First-principles data

vacancy-ordered double perovskite Rb2TeCl6 [Fm-3m] by LDA -> volume per atom 27.1 Å³ per atom [measured: volume = 29.77 Å³/atom (diffraction)]
Sr2RuTaO6 [P4/mmm], +1.6% biaxial strain in the (001) plane by PBEsol -> volume per atom 12.9 Å³ per atom
orthorhombic MnFePtPd intermetallic [Cmmm] by SevenNet-0 (machine-learned potential) (remark: doubtful: it relaxed to a cell whose proportions differ from the given one's by over 8%) -> volume per atom 12.9 Å³ per atom
trigonal Sn$_{2}$Ga$_{2}$Te$_{5}$ (tin gallium telluride) [P$\bar{3}$m1] by LDA -> volume per atom 28.0 Å³ per atom
Cd2MgS2Se [Imm2] by PET-OMat-S (machine-learned potential) -> volume per atom 26.3 Å³ per atom
Ga3As2Sb [Imm2], -1.5% biaxial strain in the (001) plane by PET-OMat-S (machine-learned potential) -> volume per atom 25.3 Å³ per atom
Fe3PtNi2 [C2/m], +2% biaxial strain in the (001) plane by PBE -> volume per atom 12.5 Å³ per atom
Sn2OF2 [C2/m] by LDA (remark: doubtful: the cell may not be fully relaxed) -> volume per atom 17.0 Å³ per atom [measured: volume = 18.87 Å³/atom (diffraction)]
monoclinic BiTaO$_{4}$ (bismuth tantalum oxide) [C2/c] by PBEsol -> volume per atom 13.1 Å³ per atom [measured: BiTaO4 (Pnna): volume = 13.72 Å³/atom (diffraction)]
trigonal ordered In$_{0.25}$Ga$_{0.75}$Se$_{0.75}$S$_{0.25}$ [P3m1], (0001) plane strained biaxially by -1.6% by LDA -> volume per atom 23.5 Å³ per atom
monoclinic TaMoO$_{4}$ (tantalum molybdenum oxide) [P2$_{1}$/c] by LDA -> volume per atom 10.3 Å³ per atom
trigonal Y$_{2}$InN$_{3}$ (yttrium indium nitride) [P$\bar{3}$m1], at a pressure of 10 GPa by PBE+D3(BJ)-ATM -> volume per atom 13.1 Å³ per atom
monoclinic ordered Cd$_{0.8}$Zn$_{0.2}$Se$_{0.2}$S$_{0.8}$ [Cm], ε_[010] = +1.2%, uniaxial by PBEsol -> volume per atom 24.1 Å³ per atom
tetragonal Bi$_{2}$O$_{2}$S [I4/mmm] by PBEsol -> volume per atom 17.4 Å³ per atom
Cs2TaNbO6 [P4/mmm] by PBEsol -> volume per atom 13.8 Å³ per atom
Ge5Si3 [Cm], -2% uniaxial strain along [010] by Tersoff (force field) -> volume per atom 21.4 Å³ per atom
monoclinic PbSn$_{9}$ intermetallic [C2], at a pressure of 1 GPa by PET-OMat-S (machine-learned potential) -> volume per atom 28.3 Å³ per atom
InGaAl2As2Sb2 [Pm], -2.4% biaxial strain in the (001) plane by PBE -> volume per atom 27.4 Å³ per atom
orthorhombic WCrGe$_{2}$Si$_{2}$ [Amm2], (100) plane strained biaxially by +1% by r2SCAN -> volume per atom 13.8 Å³ per atom
tetragonal Ru$_{2}$Cu$_{3}$Al$_{5}$ intermetallic [P4/mmm] by SevenNet-l3i5 (machine-learned potential) -> volume per atom 13.4 Å³ per atom
cubic perovskite BaZrO$_{3}$ by vdW-DF-cx -> volume per atom 14.8 Å³ per atom [measured: volume = 14.73 Å³/atom (diffraction)]
cubic Ag$_{3}$Sn intermetallic [Pm$\bar{3}$m] by PBE -> volume per atom 19.4 Å³ per atom [measured: Ag3Sn (Pmmn): volume = 18.49 Å³/atom (diffraction)]
hexagonal AuNi$_{2}$Sn intermetallic [P$\bar{6}$m2] by SevenNet-l3i5 (machine-learned potential) -> volume per atom 16.9 Å³ per atom
monoclinic BiSbSe$_{3}$ [Cm] by r2SCAN+D3(BJ) -> volume per atom 28.1 Å³ per atom
trigonal Cd$_{4}$Zn$_{2}$S$_{3}$Se$_{3}$ [P$\bar{3}$m1] by MACE-MPA-0 (machine-learned potential) -> volume per atom 20.8 Å³ per atom
orthorhombic FeVO$_{4}$ (iron vanadium oxide) [Cmcm] by PBE+U -> volume per atom 12.5 Å³ per atom [measured: volume = 11.86 Å³/atom (diffraction)]
orthorhombic Nb$_{3}$MoO$_{8}$ (niobium molybdenum oxide) [Cmmm], (100) plane strained biaxially by -1% by SevenNet-0 (machine-learned potential) -> volume per atom 12.3 Å³ per atom
tetragonal CaAl$_{2}$ZrO$_{6}$ (calcium aluminum zirconium oxide) [I$\bar{4}$2m], at a pressure of 5 GPa by PBEsol -> volume per atom 9.5 Å³ per atom
tetragonal ordered Ba$_{0.5}$Sr$_{0.5}$TiO$_{3}$ [P4mm], ε_[100] = -1.2%, uniaxial by r2SCAN+D3(BJ) -> volume per atom 12.2 Å³ per atom
tetragonal NdPdCoGe$_{2}$ (neodymium palladium cobalt germanide) [P4/nmm] by PBE -> volume per atom 18.1 Å³ per atom
calcite-type InBO$_{3}$ by PBE -> volume per atom 10.9 Å³ per atom [measured: volume = 10.36 Å³/atom (296 K, diffraction)]
1T-HfSe$_{2}$, (0001) plane strained biaxially by -1.5% by LDA -> volume per atom 22.6 Å³ per atom